{"compound": "Ta3Ti", "space_group": "C2/m", "method": "anisotropic Eliashberg theory in r2SCAN", "superconducting temperature by anisotropic Eliashberg theory in r2SCAN [K]": 11.2}
{"compound": "Ta3Li2S6", "space_group": "P6_3/mcm", "method": "anisotropic Eliashberg theory in r2SCAN", "superconducting temperature by anisotropic Eliashberg theory in r2SCAN [K]": 0.6}
{"compound": "YB2C2", "space_group": "P4/mbm", "method": "anisotropic Eliashberg theory in r2SCAN", "superconducting temperature by anisotropic Eliashberg theory in r2SCAN [K]": 2.9, "observed": "superconducting temperature = 1 K (by heat capacity, on a textured polycrystal)"}
{"compound": "ZnPdAs", "space_group": "F-43m", "method": "anisotropic Eliashberg theory in r2SCAN", "superconducting temperature by anisotropic Eliashberg theory in r2SCAN [K]": 6.3}
{"compound": "SrAlSn", "space_group": "P3m1", "method": "anisotropic Eliashberg theory in r2SCAN", "superconducting temperature by anisotropic Eliashberg theory in r2SCAN [K]": 2.1}
{"compound": "TaHf5C6", "space_group": "C2/m", "method": "anisotropic Eliashberg theory in r2SCAN", "superconducting temperature by anisotropic Eliashberg theory in r2SCAN [K]": 0.0}
{"compound": "OsTh4CSb2", "space_group": "P-3m1", "method": "anisotropic Eliashberg theory in r2SCAN", "superconducting temperature by anisotropic Eliashberg theory in r2SCAN [K]": 2.9}
{"compound": "Ga3Zr3Hf2", "space_group": "P6_3/mcm", "method": "anisotropic Eliashberg theory in r2SCAN", "superconducting temperature by anisotropic Eliashberg theory in r2SCAN [K]": 4.1}